{"compound": "V₂CdC", "space_group": "P6₃/mmc", "method": "DFT (r2SCAN)", "calculated band gap [eV]": 0.00}
{"compound": "alpha-arsenic triselenide", "system": "Znᵢ", "method": "the study of a defect in DD-RSH-CAM (with r2SCAN+rVV10's lattice and size correction)", "donor level below the CBM (DD-RSH-CAM) [eV]": 0.83, "distance of the deepest charge transition level from the closer band edge, calculated with DD-RSH-CAM [eV]": 0.83}
{"compound": "C49 titanium disilicide", "space_group": "Cmcm", "system": "Pᵢ", "method": "DFT (r2SCAN)", "excess volume of the cell with one added P atom over the pristine cell [Å^3]": 19.2, "change in total cell magnetisation on addition of one phosphorus atom [μB]": 0.00}
{"compound": "Ta₄Nb₂W₃(110) slab", "space_group": "I4/mmm", "method": "DFT (r2SCAN)", "E_surf [J m-2]": 2.78}
{"compound": "Sc2PtSi3", "space_group": "Amm2", "system": "(001) surface, sites: 2", "method": "RPA, on RPBE's structures", "CO adsorption energy E_ads calculated within the random-phase approximation (RPA) [eV]": -1.27}
{"compound": "silica", "space_group": "I4̄2d", "experiment": "SiO2 (P42/mnm): optical gap = 8.75 eV (single crystal, 290 K, optical absorption threshold)", "method": "DFT (r2SCAN)", "calculated smallest direct band-gap energy Eg,dir [eV]": 6.55}
{"compound": "gold(I) bromide", "space_group": "P4₂/ncm", "system": "gap: HSE06", "method": "the Bethe-Salpeter equation (on r2SCAN's bands)", "BSE-calculated electron–hole binding energy of the lowest-lying spin-singlet exciton [eV]": 0.168, "splitting between the lowest singlet and the first non-dark singlet [meV]": 92, "ΔEST [meV]": 113.1}
{"compound": "Ag₄TiIr₃(SO₄)₈", "space_group": "P1̄", "method": "r2SCANh", "remark": "the magnetic order is undecided", "magnetic moment [μ_B/atom]": 0.02}